Within DFT-PBE, NaZnHF2 (Pmmm) (at 5 GPa) is found to have a cell volume per atom of 10.7 Å^3/atom. rock-salt HfN was studied in DFT-PBE, where its elastic modulus C44 equals 123.9 GPa, its νH equals 0.252, its speed of sound (longitudinal, polycrystalline) equals 5.924 km/s, its transverse wave speed cT in a polycrystalline solid equals 3.410 km/s and its elastic Debye temperature θD equals 498.4 K. In the lab, it shows a C44 of 150 GPa (rock salt), a Poisson's ratio of 0.28 (sound velocity) and a Debye temperature of 291 K (NaCl type, 298 K, diffraction, X-ray Debye-Waller factors). zinc-blende PbS was studied in hybrid DFT (HSE06), where its computed VBM–CBM gap equals 1.22 eV. Experiment gives PbS (phase not stated) a band gap of 0.41 eV (bulk value). Within rev-vdW-DF2, SnTe (R-3m) is found to have a crystal density of 6.097 g/cm³, a mean nearest-neighbor separation of 2.967 Å, a cell parameter a of 4.347 Å, a lattice constant c of 24.59 Å and an average distance from the Sn site to its 6 nearest neighbors of 3.143 Å. Experiment gives SnTe (cubic, Fm-3m) a density of 6.445 g/cm³ (298 K).